At the revPBE level, the (11-20) Zn4S3Se surface (P3m1) (9.6-Å-thick slab) shows an ionization potential of 5.90 eV.
At the PBE+D3(BJ) level, a nanosheet of SnSSe (C2/m) (2 layers thick) shows an ionization potential of 6.08 eV.
At the PBE+D3 level, a nanosheet of GeP (C2/m) (1 ML) shows an ionization potential of 5.85 eV.
According to vdW-DF-C09, the (11-20) ScAlO3 surface (R3c) (7.6-Å-thick slab) has an ionization potential of 6.64 eV.
According to SCAN, a nanosheet of WMoS2Se2 (Cm) (2 layers thick) (remark: doubtful) has an ionization potential of 4.62 eV.
At the LDA level, a nanosheet of W2Te3S (Cm) (2 layers thick) (remark: doubtful) shows an ionization potential of 5.07 eV.
According to HSE06@PBE, the (0 1 0) SnSi2Ge3 surface (Imm2) (18.2 Å layer with hydrogen surface passivation) has an ionization potential of 4.44 eV.
According to HSE06, the (11-20) Si2GeSn surface (R3m) (6.1 Å layer with hydrogen surface passivation) has an ionization potential of 5.13 eV.
According to HSEsol, the (1 1 1) diamond-cubic Ge surface (16.6 Å layer with hydrogen surface passivation) has an ionization potential of 4.80 eV.
At the HSE06@PBE level, the (11-20) anti-CdCl2-type Cs2O surface (18.6-Å-thick slab) shows an ionization potential of 3.27 eV.
According to LDA, the (11-20) surface of Pb2SSe (R-3m) (4.2 Å film) has an ionization potential of 4.87 eV.
In the lab, the (111) surface of Cu2O (Pn-3m) shows an ionisation energy of 5.62 eV (cuprite, simple cubic, (111) face, 300 K, photoemission with 6 eV laser light). According to PBEsol, the (1 1 1) cuprite Cu2O surface (7.3-Å-thick slab) has an ionization potential of 4.87 eV.
At the LDA level, a nanosheet of SnBiSbSe4 (R3m) (1 ML) (remark: doubtful) shows an ionization potential of 5.58 eV.
At the PBEsol level, a nanosheet of WMoSe4 (Pmmn) (2 layers thick) shows an ionization potential of 5.00 eV.
According to PBE, a nanosheet of MoTe2 has an ionization potential of 4.17 eV.
In the lab, In2O3 (Ia-3) shows an ionisation energy of 8.15 eV. According to r²SCAN, the (0001) rhombohedral In2O3 surface (7.3-Å-thick slab) has an ionization potential of 6.73 eV.
According to PBEsol, the (1 1 0) chalcopyrite AgGaSe2 surface (I-42d) (8.4-Å-thick slab) has an ionization potential of 5.68 eV.
According to LDA, the (11-20) TiSiC2 surface (P3m1) (9.7-Å-thick slab) has an ionization potential of 4.54 eV.
At the PBE level, the (11-20) wurtzite SiC surface (6.2 Å layer with hydrogen surface passivation) shows an ionization potential of 5.30 eV.
According to r²SCAN+D3(BJ), the (0 1 0) beta-Ga2Se3 surface (12.0-Å-thick slab) has an ionization potential of 5.72 eV.
In the lab, CdS (P63mc) shows an ionisation energy of 7.21 eV. At the PBE level, the (11-20) wurtzite CdS surface (12.4-Å-thick slab) shows an ionization potential of 6.06 eV.
According to revTPSS, the (11-20) CdSnMoO6 surface (P312) (8.0-Å-thick slab) has an ionization potential of 7.26 eV.
According to HSE06@PBE, the (10-10) wurtzite MgTe surface (P63mc) (7.9-Å-thick slab) has an ionization potential of 6.30 eV.
According to PBE, the (100) surface of tetragonal YOCl (P4/nmm) (9.8 Å film) has an ionization potential of 5.96 eV.
At the r²SCAN level, a nanosheet of TiSnPtSe6 (Cm) (3 layers thick) shows an ionization potential of 5.67 eV.
According to r²SCAN, a (0 0 1)-oriented surface of argutite (GeO2) (4.3-Å-thick slab) has an ionization potential of 7.21 eV.
According to HSE06, a nanosheet of Ga4TeSeS2 (remark: doubtful) has an ionization potential of 6.09 eV.
According to r²SCAN+D3(BJ), the (1 0 0) alpha-CdSO4 surface (Pmn21) (13.2-Å-thick slab) has an ionization potential of 8.01 eV.
According to PBE, the (11-20) SnCdSeTe surface (R3m) (8.7-Å-thick slab) has an ionization potential of 4.74 eV.
At the HSE06@PBE level, the (1 0 0) SrI2 surface (Pnma) (6.3-Å-thick slab) shows an ionization potential of 7.04 eV.
In the lab, AlN (P63mc) shows an ionisation energy of 9.5 eV (air-exposed epitaxial film, unchanged after sputter and anneal, synchrotron ARUPS). At the HSE06@PBE level, the (1 1 0) zinc-blende AlN surface (7.8-Å-thick slab) shows an ionization potential of 6.40 eV.
At the optB86b-vdW level, a nanosheet of W2MoS3Se3 (Cm) (2 layers thick) (remark: doubtful) shows an ionization potential of 4.99 eV.